{"formula": "Zn2InAl3O8", "sg": "Cm", "case": "-4.5% biaxial strain in the (100) plane, other dimensions held", "xc": "GGA-PBE", "electron effective mass [m_0]": 0.33}
{"formula": "Hf2SiN4", "sg": "I-42d", "xc": "GGA-PBE", "directional harmonic mean hole mass ⟨1/mh*⟩⁻¹ [m_0]": 0.971}
{"formula": "Ti2MoN3", "sg": "P-3m1", "xc": "SevenNet-0 (machine-learned potential)", "cell volume per atom [Å^3/atom]": 9.8}
{"formula": "TeSe3", "sg": "P4/mmm", "xc": "LAK", "DOS near EF (about ±0.4 eV) [states/eV per atom]": 0.543}
{"formula": "TaTiSi", "sg": "P3212", "xc": "GGA-PBEsol", "DOS near EF (about ±0.2 eV) [states/eV per atom]": 0.847}
{"formula": "Ba2RuNbO6", "sg": "P4/mmm", "case": "at 7.5 GPa", "xc": "HSEsol", "calculated E_gap [eV]": 0.00}
{"formula": "GaBNSb", "sg": "P-6m2", "xc": "PBE+D3(BJ)", "cell volume per atom [Å^3/atom]": 19.7}
{"formula": "WPb2", "sg": "P6222", "case": "+1% (0001) biaxial strain", "xc": "EAM (force field)", "elastic strain energy [meV/atom]": 2.916, "average in-plane stress (tensile positive) [GPa]": 1.767}
{"formula": "Ba2SnTiO6", "sg": "P4/mmm", "xc": "vdW-DF-cx", "remark": "doubtful: it includes the strain energy of another functional's geometry", "ΔEf [eV/atom]": -3.03}
{"formula": "BiSbTe3", "case": "two-dimensional structure", "xc": "HSE06@PBE", "remark": "doubtful", "IP [eV]": 5.29}
{"formula": "AgLiO", "sg": "P4/mmm", "case": "pressure: 2.5 GPa", "xc": "revPBE+D3(BJ)", "cell volume per atom [Å^3/atom]": 11.2}
{"formula": "SnSe2", "sg": "Ibam", "measured": "SnSe2 (P-3m1): volume 25.64 Å³/atom (diffraction)", "xc": "PBE+D3(BJ)", "cell volume per atom [Å^3/atom]": 31.5}
{"formula": "Sr4RhSbO8", "sg": "C2/m", "case": "+2.25% uniaxial strain along [010], other dimensions held", "xc": "GGA-PBEsol", "mean distance to the closest neighbouring atom [angstrom]": 2.129, "minimum first-shell distance around Sb [angstrom]": 1.972, "first-shell Sb bond distance (max.) [angstrom]": 2.046}
{"formula": "defect chalcopyrite cadmium aluminum selenide", "sg": "I-4", "case": "+2.4% (001) biaxial strain", "measured": "unstrained CdAl2Se4 (I-4): volume 25.20 Å³/atom (diffraction)", "xc": "GGA-PBEsol", "cell volume per atom [Å^3/atom]": 25.7}
{"formula": "Ti2AlC MAX phase", "sg": "P63/mmc", "xc": "GGA-PBE", "DOS near EF (about ±0.2 eV) [states/eV per atom]": 0.342}
{"formula": "β-iron tetraphosphide", "case": "-4.5% (001) biaxial strain", "xc": "PET-OMat-S (machine-learned potential)", "elastic strain energy [meV/atom]": 72.44, "average in-plane stress (tensile positive) [GPa]": -19.52}